Computed values

[MACE-MPA-0 (machine-learned potential)] rhombohedral RuCo2Ni2Si10 [No. 160]: volume = 13.5 Å³/atom
[DFT (LDA)] rhombohedral BiAlBr6 [No. 148]: volume = 27.3 Å³/atom [observed: BiAlBr6 (P-1): volume 33.22 Å³/atom (diffraction)]
[SCAN+rVV10] hexagonal K6AsBi [No. 187]: volume = 40.3 Å³/atom
[DFT-PBEsol] Cu3PSSe3 [Cm]: volume = 19.2 Å³/atom
[DFT-r2SCAN] orthorhombic Y4Pt3Ga [No. 25], -2% biaxial strain in the (001) plane: volume = 22.1 Å³/atom
[PET-OMat-S (machine-learned potential)] trigonal K2TiN2 [No. 164], -1.2% biaxial strain in the (0001) plane: volume = 18.6 Å³/atom
[DFT-r2SCAN] NiWP2 [P63/mmc]: volume = 13.4 Å³/atom
[PET-OMat-S (machine-learned potential)] cubic CaMn7O12 (remark: not the ground state): volume = 10.5 Å³/atom [observed: CaMn7O12 (R-3): volume 9.98 Å³/atom (diffraction)]